LDA predicts that Rb2VF4 (space group I4/mmm) (+1% (001) biaxial strain) has a net magnetic moment of 0.0 μB/atom.

PBEsol predicts that titanium diselenide (space group P21/m) has a density of states within about 0.4 eV of the Fermi level of 0.337 states/eV per atom and a highest zone-centre vibration of the computed cell of 309.2 cm⁻¹.

As measured, PbSnO3 (Fd-3m) has a volume of 15.39 Å³/atom (diffraction). HSE06 predicts that PbSnO3 (space group R-3) (remark: doubtful: it relaxed to a cell whose proportions differ from the given one's by over 8%) has a volume of 19 Å³/atom.

MACE-MPA-0 (machine-learned potential) predicts that CaLa2SnO6 (space group R3) has a bulk modulus of 98 GPa.

r2SCAN predicts that LaYGaZn (space group F-43m) has a density of 6.077 g/cm³, a mean distance to the nearest neighbour of 3.182 Å, a lattice constant a of 7.347 Å and a mean distance from the Zn site to its 8 nearest neighbours of 3.182 Å.

PBEsol predicts that LiScSTe (space group P3m1) (remark: doubtful) has a mean electronic relative permittivity of 8.312 and a long-wavelength refractive index (mean over directions) of 2.883.

PET-MAD-S 1.6+D3(BJ) (machine-learned potential) gives HfTiGe2C4 (space group P3m1) a bulk modulus of 148 GPa.

MACE-MPA-0 (machine-learned potential) predicts that ordered Al0.75In0.25As (space group P-43m) (P = 3 GPa) has a volume of 24 Å³/atom.

r²SCAN+rVV10+SOC predicts that Cs2HgGeSe4 (space group I-42m) (-1.2% [110] uniaxial strain) has a volume of 32 Å³/atom.

SG4 predicts that Ni5PTe2 (space group I4/mmm) has a density of states within about 0.2 eV of the Fermi level of 0.628 states/eV per atom.

When ZnSnAs2 (I-42d) is measured, the formation enthalpy is -58.6 kJ/mol. PBEsol gives chalcopyrite zinc tin arsenide a formation energy of -0.2 eV/atom.

PBEsol gives β1-Cu3Al (+2% [001] uniaxial strain) a density of states within about 0.2 eV of the Fermi level of 0.266 states/eV per atom and a mean Fermi velocity of 11.79 10⁵ m/s.

Experiment gives unstrained HfO2 (phase not stated) a refractive index of 2.08 (at 600 nm, 298 K). HSE06+BSE predicts that ferroelectric orthorhombic hafnia (strained +2.4% in shear between [100] and [010]) has a binding energy of the lowest direct exciton of 0.585 eV, an energy of the lowest bright exciton of 5.667 eV and a refractive index at 589 nm with excitons of 2.254.

PBEsol gives Ba2HfOS3 (space group Immm) a hole mass (harmonic mean over directions) of 0.597 m_e, a shear modulus (Hill average) of 38.58 GPa, a Young's modulus (Hill average) of 99.15 GPa, a Poisson's ratio (Hill average) of 0.285 and a longitudinal speed of sound in a polycrystal of 4.730 km/s.

Experiment gives VSi2 (hexagonal, P6222) a formation enthalpy of -125.6 kJ/mol. LDA predicts that vanadium disilicide (space group Fddd) (remark: doubtful: it includes the strain energy of another functional's geometry) has a formation energy of -0.5 eV/atom.

Measurements on MoCo3 (P63/mmc) find a = 5.13 Å (Ni3Sn type). r2SCAN predicts that D019 MoCo3 (space group P63/mmc) has a density of 9.981 g/cm³, a mean distance to the nearest neighbour of 2.483 Å, a lattice constant a of 5.047 Å, a lattice constant c of 4.114 Å and a mean distance from the Co site to its 12 nearest neighbours of 2.519 Å.

LDA predicts that ZrSn2Se6 (space group P-3m1) (remark: doubtful: the gap is so narrow that the bands may be inverted) has a mean electron effective mass of 0.41 m_e.

BEEF-vdW gives RbNaMg2P2 (space group P4mm) a shear modulus (Hill average) of 14.79 GPa, a Young's modulus (Hill average) of 37.45 GPa, an elastic constant C11 of 74.58 GPa, an elastic constant C12 of 5.61 GPa and an elastic constant C13 of 14.81 GPa.

MACE-MPA-0 (machine-learned potential) predicts that Ca2Cu2AsSb (space group P-6m2) (+2.4% biaxial strain in the (10-10) plane, other dimensions held) (remark: without LO-TO splitting) has a highest zone-center phonon frequency of 201 cm-1.

HSE06 gives Mg2Sc2Au4B (space group I4/mmm) (same cell size and shape as Mg2Sc2Ir4B) a calculated band gap of 0.0 eV.

r2SCAN gives Na2TlInBr4 (space group P2/m) a lowest optical phonon at the zone centre (negative if imaginary) of 27.71 cm⁻¹, a mean electronic relative permittivity of 3.760 and a long-wavelength refractive index (mean over directions) of 1.939.

LDA predicts that LaInCN2O2 (space group P3m1) has a calculated band gap of 2.2 eV.

PET-OMat-S (machine-learned potential) predicts that PdNi2Ga (space group P4/mmm) (+1.6% biaxial strain in the (110) plane) (remark: without LO-TO splitting) has a highest zone-center phonon frequency of 240 cm-1.

r2SCAN gives GaAl4PAs4 (space group Imm2) (P = 6 GPa) a longest distance from Ga to its first shell of neighbours of 2.402 Å and a change in volume of -6.471 %.

PET-OMat-S (machine-learned potential) gives ordered InAs0.8Sb0.2 (space group I-4) (strained +3.6% in shear between [001] and [110]) an energy relative to the unstrained cell of 3.997 meV/atom and a shear stress of 1.142 GPa.

HSE06+BSE gives Li3MoO3F3 (space group R3) (-1% biaxial strain in the (0001) plane) a binding energy of the lowest direct exciton of 2.954 eV, an energy of the lowest bright exciton of 4.121 eV and a refractive index at 589 nm with excitons of 1.806.

GFN1-xTB (tight binding) gives Ti3C2N (space group P-3m1) (+0.8% [1-100] uniaxial strain) (remark: without LO-TO splitting) a highest zone-center phonon frequency of 556 cm-1.

OFR2 gives AlB2P3 (space group P3m1) (-1.5% uniaxial strain along [0001]) an energy relative to the unstrained cell of 3.237 meV/atom and a uniaxial stress, positive in tension of -4.643 GPa.

r²SCAN+D3(BJ)-ATM predicts that Cs5CuO2Te (space group P4/mmm) (P = 1.5 GPa) has a lowest optical phonon at the zone centre (negative if imaginary) of 33.28 cm⁻¹.

r²SCANh+SOC gives SrCa3Te2S2 (space group Cmmm) (+0.75% (001) biaxial strain) a calculated smallest direct gap of 2.637 eV.

Experiment gives Sn (I41/amd) a volume of 27.06 Å³/atom (298 K, diffraction). PBEsol predicts that tin (space group P21/m) has a volume of 36 Å³/atom.

optB88-vdW gives Zr2As (space group P-62m) a formation energy of -0.9 eV/atom.